First-principles data

Q: What does GGA-PBE give for Sr2Zr2P3Cl3 (space group Amm2) (at 1 GPa)?
A: The volume is 24.2 Å³ per atom.

Q: What does DFT-LDA give for Fe3CoPtNi (space group P3m1) (ε_biax = -2.25% in the (0001) plane) (remark: doubtful)?
A: The N(E) within ~0.2 eV of EF is 1.155 states/eV per atom and the spin polarisation near the Fermi level is 31.78 %.

When NbSe2 (P63/mmc) is measured, the C33 is 52 GPa and the C44 is 19.5 GPa.
Q: What does rVV10 give for 2H-NbSe2 (space group P6_3/mmc)?
A: The second-order elastic constant C33 is 53.17 GPa, the second-order elastic constant C44 is 5.14 GPa and the Hill-averaged Poisson ratio is 0.321.

Q: What does GGA-PBEsol give for TaWMoRu (space group F-43m) (remark: without LO-TO splitting)?
A: The ω_max(Γ) is 234 cm-1.